Calculated properties

1. orthorhombic SrNiSn₄ (space group Cmcm): GGA-PBE calculated electronic band gap 0.00 eV
2. hexagonal ScVB₄ (space group P6/mmm), pH: 7: a Pourbaix diagram (r2SCAN, with tabulated energies of ions and oxides) ΔG_pbx (pH 7, 1.23 V) 6.50 eV per atom, proportion of atoms other than O and H forming aqueous or gaseous species at 1.23 V and pH 7 67 %, volume of oxygen-bearing solid decomposition products relative to the original volume at 1.23 V and pH 7 2.0
3. Bf-TiB: r²SCAN ρ(300 K) for 8 nm × 8 nm wire from r2SCAN 13.5 μΩ·cm
4. NaBH4 (space group P42/nmc): r²SCAN mass per unit volume 1.17 g cm⁻³, E_hull (compound itself excluded from the hull) -84 meV/atom, cohesive energy of the solid 3.15 eV per atom [lab value: NaBH4 (Fm-3m): density = 1.07 g/cm³]
5. hexagonal BaSiS₃ (space group P6₃/mmc): r²SCAN mass per unit volume 3.87 g cm⁻³, E_hull (compound itself excluded from the hull) 217 meV/atom, cohesive energy of the solid 4.47 eV per atom
6. tetragonal Li₂CaBi₂ (space group I4/mmm), wavelength: 633, thickness: 10: r²SCAN minimum plasma energy over polarizations 0.62 eV, energy width ΔE of the transparent range above the lowest plasmon resonance 0.00 eV, spectral reflectance at 633 nm 36 %, plasmonic quality factor −ε_1/ε_2 at 633 nm 0.00, CIELAB lightness 58, CIE a* 9
7. trigonal ScZr₃TiSi₃ (space group P-31m): r²SCAN calculated electronic band gap 0.00 eV
8. orthorhombic SbTeBr (space group Pnma): a learned potential, harmonic, on a structure that the potential relaxed and DFT didn't lowest zone-center optical phonon frequency (MLIP, imaginary shown as negative) 25 cm⁻¹, MLIP highest zone-center phonon frequency without the non-analytical correction 184 cm⁻¹, MLIP-predicted frequency of the softest cell-doubling mode (negative for an unstable mode) 16 cm⁻¹, largest imaginary phonon frequency from a machine-learning potential (given as negative, 0 if none) 0 cm⁻¹, highest phonon wavenumber calculated with a machine-learning force field 185 cm⁻¹, first moment of the normalised phonon DOS from a machine-learned potential 99 cm⁻¹
9. tetragonal KAg₂PS₄ (space group I-42m): HSE calculated electronic band gap 2.22 eV [lab value: optical gap = 2.92 eV (at an unstated temperature, from a Tauc plot)]
10. trigonal Ta₂NbS₆ (space group P-31m): optB86b-vdW volume per atom 19.2 Å^3/atom
11. cubic CsK₂As (space group Fm-3m): HSE calculated electronic band gap 1.73 eV
12. orthorhombic SrHgSiS₄ (space group Ama2): HSE calculated lowest direct bandgap 3.33 eV
13. tetragonal LiZnAl₂ (space group P4/mmm): r²SCAN logarithmic moment ω_log of the Eliashberg spectral function at the r2SCAN level 21.5 meV, λ_L (clean limit, r2SCAN) 27 nm, clean-limit coherence length (r2SCAN) 2822 nm, λ_ep⟨(ħω)²⟩ with the r²SCAN functional 283 meV²
14. hexagonal NbRh₆Si₄ (space group P-6m2): r²SCAN mass per unit volume 8.96 g cm⁻³, cohesive energy of the solid 6.02 eV per atom, DOS(E_F) 0.54 per eV per atom
15. monoclinic AgI₂ (space group P2₁/c): r2SCAN+rVV10 net magnetization 0.00 μB per atom
16. triclinic NbSe₂I₂ (space group P-1): HSE calculated electronic band gap 1.78 eV